Computed values

formula  symmetry  method  atomic volume [Å3/atom]  lab value
Pd3Hf  Pm-3m  DFT (LDA)  15.1  Pd3Hf (P63/mmc): volume = 15.57 Å³/atom (diffraction)
Al2Se5  I4/m  PET-OMAD-S (machine-learned potential)  23.5  -